Simulation summary

Fe₂Sr₃O₅Br₂ in #139, uniaxially strained by +2.25% along [001]
functional: PBE+D3(BJ)
D(E) averaged from about 0.4 eV below to about 0.4 eV above EF: 0.337 states/eV per atom
spin polarisation near the Fermi level: -26.49 %
maximum spin magnetic moment on a single atom: 3.272 Bohr magnetons
strain energy per atom: 0.579 meV per atom
tension-positive uniaxial stress: 0.638 GPa
experimental value: unstrained Fe2Sr3O5Br2 (I4/mmm): ordered moment 4.08 μB (for Fe, 4 K, neutron powder diffraction)

Zr₃La₄O₁₂ in #148
functional: TPSS
remark: doubtful: it includes the strain energy of another functional's geometry
formation energy per atom: -3.5 eV per atom

Ru₃Co₃MoW in #187, at 5 gigapascals
functional: GGA-PBEsol
D(E) averaged from about 0.2 eV below to about 0.2 eV above EF: 0.803 states/eV per atom

SiSn in #8
functional: GGA-PBEsol
lattice constant a: 13.99 Å
cell length b: 4.215 Å
c: 7.359 Å
ρ: 4.564 g/cm3
average nearest-neighbor distance: 2.509 Å
conventional unit-cell parameter β: 100.1 deg

AlGa₅P₆ in #21, (001) plane strained biaxially by -2.4%
functional: r²SCAN
lattice constant a: 5.326 Å
cell length b: 15.98 Å
c: 5.569 Å
ρ: 3.935 g/cm3
average nearest-neighbor distance: 2.341 Å
shortest Ga–X distance (X in the first shell): 2.340 Å

Al₂YScO₆ in #123
functional: SevenNet-l3i5 (machine-learned potential)
remark: without LO-TO splitting
maximum zone-center phonon frequency (no LO-TO splitting): 818 cm-1

Na2TaNbO6 in P4/m
functional: mBJ
me*: 0.60 m_e

GeSi₂O₆ in #21, biaxially strained by +2% in the (100) plane, cell otherwise fixed
functional: DFT-LDA
remark: doubtful
harmonic average of the effective mass of holes over crystal directions: 2.592 m_e

Cd₂SSe in #123, uniaxially strained by +0.8% along [001]
functional: GGA-PBEsol
remark: without LO-TO splitting
maximum zone-center phonon frequency (no LO-TO splitting): 193 cm-1

cubic K3Bi in Fm-3m
functional: GGA-PBEsol
remark: doubtful: the gap is so narrow that the bands may be inverted
me*: 0.04 m_e

Y₄P₂Se₃ in #187
functional: r²SCAN
volume per atom: 27 Å^3/atom

Zn₂SnMgO₄ in #111
functional: SevenNet-0 (machine-learned potential)
formation energy per atom: -1.6 eV per atom

InLi in #166
functional: PBE+D3(BJ)
remark: doubtful: it includes the strain energy of another functional's geometry
formation energy per atom: -0.2 eV per atom

Mo₂Hf₂C₃ in #160, biaxially strained by +3% in the (112̄0) plane, cell otherwise fixed
functional: PET-MAD-S 1.6 (machine-learned potential)
strain energy per atom: 34.16 meV per atom
half-trace of the in-plane stress tensor (compression negative): 13.37 GPa

HfPtSi4 in Amm2, at 4 GPa
functional: WC
D(E) averaged from about 0.2 eV below to about 0.2 eV above EF: 0.474 states/eV per atom

InAgEu₆ in #187
functional: MACE-MPA-0 (machine-learned potential)
volume per atom: 34 Å^3/atom

MnMgK₂F₆ in #12
functional: GGA-PBE
volume per atom: 14 Å^3/atom

SnTiPb₂O₆ in #25, (001) plane strained biaxially by +1.5%
functional: GGA-PBEsol
harmonic average of the effective mass of holes over crystal directions: 0.599 m_e
strain energy per atom: 4.170 meV per atom
half-trace of the in-plane stress tensor (compression negative): 3.588 GPa

CuY₂TlS₄ in #63
functional: r2SCANh
calculated direct gap Eg,dir: 2.025 eV

MoSeTe in #187
functional: GGA-PBEsol
calculated energy gap: 0.5 eV

Zr₂PbSrO₆ in #25, in the unit cell of CaPbZr₂O₆
functional: r2SCAN+rVV10
remark: doubtful
harmonic average of the effective mass of holes over crystal directions: 2.488 m_e

PtSeTe in #156
functional: rev-vdW-DF2
volume per atom: 23 Å^3/atom

NbTaLi₈K₂O₁₀ in #1, biaxially strained by +1.6% in the (010) plane, cell otherwise fixed
functional: HSE
calculated energy gap: 5.7 eV

AlScN₂ in #123, at 3 gigapascals
functional: PW91
calculated direct gap Eg,dir: 0.732 eV

TiGeO₄ in #47
functional: GGA-PBE
ρ: 4.978 g/cm3
average nearest-neighbor distance: 1.930 Å
lattice constant a: 2.928 Å
cell length b: 6.481 Å
c: 6.485 Å
mean Ti-site bond distance (CN = 6): 1.960 Å

epsilon-SnCu₃ in #59, (001) plane strained biaxially by -2.4%
functional: GGA-PBEsol
longest Sn–X distance (X = first-shell neighbor): 2.808 Å
strain perpendicular to the (001) plane: 3.470 %

AuGaSTe in R3m, at 0.5 GPa
functional: r2SCAN+rVV10
calculated energy gap: 0.0 eV

DyLaNi2C4 in Amm2, +1.2% biaxial strain in the (001) plane
functional: GGA-PBEsol
lattice constant a: 7.581 Å
cell length b: 4.563 Å
c: 5.916 Å
ρ: 7.575 g/cm3
average nearest-neighbor distance: 1.840 Å
shortest Ni–X distance (X in the first shell): 1.940 Å

ZrHfN₂ in #187, (0001) plane strained biaxially by +0.8%
functional: PET-OMAD-S (machine-learned potential)
volume per atom: 12 Å^3/atom

NbTaCN in #44
functional: DFT-LDA
volume per atom: 11 Å^3/atom

Ni₅PtFe₄ in #10
functional: EAM (force field)
shear modulus (VRH average): 56.29 GPa
isotropic Young's modulus in the Voigt–Reuss–Hill (VRH) scheme: 151.0 GPa
VRH Poisson's ratio: 0.341
speed of sound (longitudinal, polycrystalline): 4.731 km/s
vt (polycrystal): 2.322 km/s
θD from the mean sound velocity: 345.7 K

Sn₂Pb₂TeSSe₂ in #123
functional: PET-OMat-S (machine-learned potential)
formation energy per atom: -0.4 eV per atom